Calculated properties

r²SCAN gives rhombohedral Sr₃YRuO₆ (space group R3̄c, #167) a bulk modulus of 117 GPa.

Experimentally, CrN (Pnma) has a bulk modulus of 262 GPa (powder, 295 K, synchrotron XRD in a diamond-anvil cell). r²SCAN predicts that cubic chromium(III) nitride (space group F4̄3m, #216) has a bulk modulus of 222 GPa.

In experiments on TiNi (B2, Pm-3m), the bulk modulus is 140 GPa. r²SCAN predicts that orthorhombic titanium nickelide (space group Pnma, #62) has a bulk modulus of 158 GPa.

r²SCAN predicts that cubic perovskite LaCuO₃ has a bulk modulus of 194 GPa.

r²SCAN gives cubic Mn₂₂GaB₆ (space group Fm3̄m, #225) a bulk modulus of 108 GPa.

r2SCAN+rVV10 gives triclinic Hg₃As₄O₁₂Br₂ (space group P1̄, #2) a bulk modulus of 87 GPa.

r2SCAN+U gives La2CuFeO6 (space group Pmn21) a bulk modulus of 165 GPa.

r²SCAN gives monoclinic V₂Pd₄Au (space group C2/m, #12) a bulk modulus of 170 GPa.

r²SCAN gives orthorhombic LaRhSb (space group Pnma, #62) a bulk modulus of 98 GPa.

r2SCAN+rVV10 predicts that rock-salt lead polonide has a bulk modulus of 42 GPa.

r²SCAN gives orthorhombic Ti₄CrMnInSb (space group Pmm2, #25) a bulk modulus of 95 GPa.

GGA-PBEsol gives monoclinic Ti₅NbTe₈ (space group Pm, #6) a bulk modulus of 73 GPa.